Task: estimate the GGA-PBEsol result for CoIrMn₂ [No. 12] (remark: not the ground state; doubtful).
Answer: magnetic moment 0.23 μB/atom

As measured, unstrained FeSi (cubic FeSi (B20), P213) has a smallest direct gap of 0.07 eV (single crystal, 7 K, spectroscopic ellipsometry).
Q: What does GGA-PBE give for B20 FeSi (uniaxially strained by -1% along [001]) (remark: doubtful: the gap is so narrow that the bands may be crossed or inverted)?
A: The calculated smallest direct gap is 0.187 eV.

Task: estimate the GGA-PBE result for Cu₄Nb₅Si₄ [No. 87] (biaxially strained by +1% in the (001) plane, cell otherwise fixed).
Answer: density of states within about 0.4 eV of the Fermi level 0.360 states/eV per atom, energy relative to the unstrained cell 3.445 meV/atom and mean in-plane stress, positive in tension 3.936 GPa

Task: estimate the GGA-PBEsol result for Sn₂La₂O₇ [No. 227] (-3% biaxial strain parallel to (001)).
Answer: hole mass (harmonic mean over directions) 0.980 m_e, energy relative to the unstrained cell 23.57 meV/atom and mean in-plane stress, positive in tension -9.033 GPa

In the lab, GaSb (P63mc) shows a band gap of 0.84 eV (nanostructure, monochromated valence EELS onset).
Task: estimate the B3LYP result for wurtzite GaSb [P63mc] (remark: doubtful: the run may have ended in a false, metastable or unconverged electronic or spin state).
Answer: calculated band gap 0.35 eV

Task: estimate the GGA-PBE result for NbYO₄ [No. 65] (under 5 GPa pressure).
Answer: longest distance from Y to its first shell of neighbours 2.270 Å and change in volume -2.837 %

Task: estimate the HSE result for Pb2ZrTiO6 [I4/m].
Answer: calculated band gap 3.38 eV

Q: What does GGA-PBEsol give for Ag2CO3 [C2/m]?
A: The mean distance from the Ag site to its first shell of neighbours is 2.841 Å.

Q: What does GGA-PBEsol give for Ti3MoAl8 [Imm2]?
A: The longest distance from Al to its first shell of neighbours is 2.884 Å.

In the lab, HfO2 (P21/c) shows a band gap of 5.8 eV (monoclinic).
Q: What does HSE06@PBE give for m-HfO₂?
A: The calculated band gap is 5.86 eV.

Task: estimate the GGA-PBE result for Be [No. 136].
Answer: density of states within about 0.2 eV of the Fermi level 0.092 states/eV per atom and energy relative to the bcc structure -51.46 meV/atom

Q: What does r²SCAN give for ordered InP₀.₅As₀.₂₅Sb₀.₂₅ [No. 160]?
A: The lattice constant a is 4.322 Å, the lattice constant c is 42.52 Å, the density is 5.199 g/cm³ and the mean distance to the nearest neighbour is 2.606 Å.